First-principles data

| crystal | space group | case | method | result | experiment |
|---|---|---|---|---|---|
| Sc2MnS4 | C2/m | N substituting for S (4-fold site), 1 in 16 | DFT (r2SCAN) | lattice constant a 13.48 Å; lattice constant b 3.673 Å; lattice constant c 6.339 Å; mean distance from the doped site to its 4 nearest neighbours 2.083 Å; change in volume per atom -3.025 % | - |
| IrCoNi2Al4 | R-3m | Pd substituting for Ir, 1 in 4 | DFT (r2SCAN) | lattice constant a 4.113 Å; lattice constant c 20.16 Å; mean distance from the doped site to its 14 nearest neighbours 2.713 Å; change in volume per atom 0.130 % | - |
| rhombohedral BiInK2Cl6 | R3 | Sr_{K} (site 2 of 2), 1 out of 8 | DFT (r2SCAN) | lattice constant a 7.659 Å; lattice constant c 20.18 Å; mean distance from the doped site to its 6 nearest neighbours 2.914 Å; change in volume per atom 0.334 % | - |
| trigonal ordered Sn0.75Ge0.25S0.75Se1.25 | P3m1 | - | r2SCAN+rVV10 | lattice constant a 3.709 Å; lattice constant c 24.40 Å | - |
| β-YbLaS3 | - | - | DFT (r2SCAN) | lattice constant a 3.963 Å; lattice constant b 12.73 Å; lattice constant c 9.524 Å | a = 3.924, b = 12.632, c = 9.514 Å (on the paper's own axes) |
| monoclinic ordered In0.8Ga0.2P0.4As0.6 | C2 | - | DFT (r2SCAN) | lattice constant a 13.23 Å; lattice constant b 5.938 Å; lattice constant c 9.371 Å; density 5.190 g/cm³; mean distance to the nearest neighbour 2.497 Å; β of the conventional cell 134.8 ° | - |
| tetragonal Co2KSe2 | I4/mmm | - | DFT-PBEsol | lattice constant a 3.803 Å; lattice constant c 13.02 Å; density 5.555 g/cm³; mean distance to the nearest neighbour 2.511 Å; mean distance from K to its 20 nearest neighbours 3.596 Å | a = 3.867 Å (powder, Rietveld refinement) |
| Ti | P6/mmm | Li substituting for Ti (14-fold site), 11.1% Li | DFT (r2SCAN) | lattice constant a 4.542 Å; lattice constant c 2.811 Å; mean distance from the doped site to its 14 nearest neighbours 2.991 Å; change in volume per atom -1.634 % | - |
| monoclinic LaLiC2O6 | C2/c | S_{O} (site 3 of 3), 1 out of 24 | hybrid DFT (HSE06) | lattice constant a 10.35 Å; lattice constant b 7.957 Å; lattice constant c 7.075 Å; mean distance from the doped site to its nearest neighbour 1.712 Å; change in volume per atom 3.896 % | - |
| tetragonal NiPd2Sc3 | P4/mmm | - | DFT (r2SCAN) | lattice constant a 3.223 Å; lattice constant c 9.876 Å | - |
| CuAl2-type iron digermanide | - | Sc_{Ge}, 1 out of 16 | DFT (r2SCAN) | lattice constant a 5.956 Å; lattice constant c 4.932 Å; mean distance from the doped site to its 15 nearest neighbours 2.925 Å; change in volume per atom 1.562 % | - |
| hexagonal Mg15Sb | P-6m2 | - | DFT (r2SCAN) | lattice constant a 6.381 Å; lattice constant c 10.26 Å | - |
| monoclinic AlCr5V6 | C2/m | Ti_{V} (next to 1 Al, 7 Cr and 6 V), 1 out of 12 | DFT (r2SCAN) | lattice constant a 7.163 Å; lattice constant b 12.51 Å; lattice constant c 4.109 Å; mean distance from the doped site to its 14 nearest neighbours 2.731 Å; change in volume per atom 1.029 % | - |
| tetragonal Mo2Ta | P4/mmm | - | DFT (r2SCAN) | lattice constant a 3.193 Å; lattice constant c 9.595 Å; density 12.66 g/cm³; mean distance to the nearest neighbour 2.754 Å; shortest distance between two atoms 2.737 Å | - |
| trigonal ordered Zr0.5Ti1.5C | P-3m1 | P_{C} (next to 6 Ti), 1 out of 12 | DFT (r2SCAN) | lattice constant a 6.302 Å; lattice constant c 5.121 Å; mean distance from the doped site to its 6 nearest neighbours 2.357 Å; change in volume per atom 2.406 % | - |
| monoclinic Lu4B3C4 | P2/m | N_{C} (site 2 of 2), 1 out of 16 | DFT-PBEsol | lattice constant a 3.357 Å; lattice constant b 3.438 Å; lattice constant c 11.64 Å; mean distance from the doped site to its nearest neighbour 1.469 Å; change in volume per atom -0.516 % | - |